Comparing methods with experiment: lattice constant a

cubic Laves phase CaNi2
- calculated, PBEsol: 7.07 Å
- calculated, PBE: 7.201 Å
- experiment: 7.252 Å (cubic Laves phase, powder XRD)
- experiment: 7.239 Å (MgCu2 type, X-ray diffraction)
- experiment: 7.251 Å (cubic Laves phase, powder, X-ray diffraction)

ScCuGe (P-62m)
- calculated, r2SCAN: 6.499 Å
- experiment: 6.518 Å (Guinier powder X-ray diffraction)

scheelite-type BaWO4
- calculated, vdW-DF3-opt2: 5.624 Å
- calculated, PBE+D3: 5.645 Å
- calculated, r2SCAN+D4: 5.626 Å
- calculated, LDA: 5.546 Å
- calculated, PBEsol: 5.613 Å
- calculated, PBE0: 5.654 Å
- calculated, r2SCAN: 5.653 Å
- calculated, PBE: 5.7 Å
- experiment: 5.63 Å (H0_4 type)
- experiment: 5.64 Å (tetragonal)

LaIrP (I41md)
- calculated, r2SCAN: 4.165 Å
- calculated, PBEsol: 4.119 Å
- experiment: 4.149 Å (X-ray diffraction)

Au5Sn (R32)
- calculated, LDA: 5.025 Å
- calculated, r2SCAN: 5.13 Å
- calculated, PBE: 5.175 Å
- calculated, PBEsol: 5.079 Å
- experiment: 5.092 Å (diffraction)

2H-InAs
- calculated, LDA: 4.252 Å
- calculated, r2SCAN: 4.31 Å
- calculated, HSE06: 4.311 Å
- calculated, PBEsol: 4.297 Å
- calculated, PBE: 4.367 Å
- experiment: 4.274 Å (wurtzite)

LT-TiPtGe
- calculated, LDA: 5.872 Å
- calculated, PBE: 5.988 Å
- calculated, PBEsol: 5.918 Å
- calculated, HSE06: 5.93 Å
- calculated, r2SCAN: 5.95 Å
- experiment: 5.935 Å (powder, diffraction)

ZrMn6Sn6 (P6/mmm)
- calculated, PBEsol: 5.321 Å
- calculated, PBE: 5.4 Å
- experiment: 5.462 Å (300 K, neutron powder diffraction)

NS2 (P42nm)
- calculated, r2SCAN+D3(BJ): 11.14 Å
- experiment: 11.25 Å (single crystal, 278 K, X-ray diffraction)

PrCo4B (P6/mmm)
- calculated, PBE: 5.123 Å
- experiment: 5.112 Å (CeCo4B type, 298 K)
- experiment: 5.114 Å (CeCo4B type, 298 K)

WS2 (P63/mmc)
- calculated, PBE+D3(BJ): 3.154 Å
- experiment: 3.15 Å (2H)
- experiment: 3.154 Å (2H)
- experiment: 3.158 Å (single crystal, X-ray diffraction)

TiAuAl (P63/mmc)
- calculated, r2SCAN: 4.419 Å
- experiment: 4.41 Å (diffraction)

L12 TiCo3 (Pm-3m)
- calculated, PBEsol: 3.544 Å
- calculated, PBE: 3.602 Å
- experiment: 3.571 Å (diffraction)

SrHg (Pm-3m)
- calculated, PBEsol: 3.922 Å
- calculated, PBE: 4.017 Å
- calculated, r2SCAN: 3.966 Å
- experiment: 3.93 Å (CsCl type)
- experiment: 3.955 Å
- experiment: 3.922 Å (diffraction)

W2Fe21C6 (Fm-3m)
- calculated, PBE: 10.47 Å
- experiment: 10.533 Å (D8_4 ordered)
- experiment: 10.54 Å (Cr23C6 type)

YbPd5Al2 (I4/mmm)
- calculated, PBEsol: 4.09 Å
- experiment: 4.087 Å (polycrystal, Guinier powder X-ray diffraction)